Simulation summary

Formula; Symmetry; System; Theory; Remark; Highest zone-center phonon [cm⁻¹]; experiment
tetragonal ZrTiPt₂Si₂; P4̄m2; -; r²SCAN; without LO-TO splitting; 355; -
rhombohedral TeS₂; R3̄m; -; DFT-LDA; without LO-TO splitting; 291; -
rhombohedral Ga₅N₃As₂; R3m; +2% (101̄0) biaxial strain, out-of-plane dimension fixed; r²SCAN; without LO-TO splitting; 617; -
trigonal YHf₂N₃; P3̄m1; -2% axial strain in the [0001] direction; SevenNet-0 (machine-learned potential); without LO-TO splitting; 434; -
hexagonal MoP; -; [0001], [112̄0] shear strain component = +4.5%; HSE; without LO-TO splitting; 462; unstrained MoP (P-6m2): highest zone-centre phonon = 409 cm⁻¹ (single crystal, Raman at room temperature)
monoclinic At₂I; C2; -; rVV10; without LO-TO splitting; 119; -
Ca4Mg2Sb3As; Cm; on the lattice of Sr4Mg2Sb3As; GGA-PBEsol; without LO-TO splitting; 240; -
In4NAs3; Amm2; -; r²SCAN; without LO-TO splitting; 438; -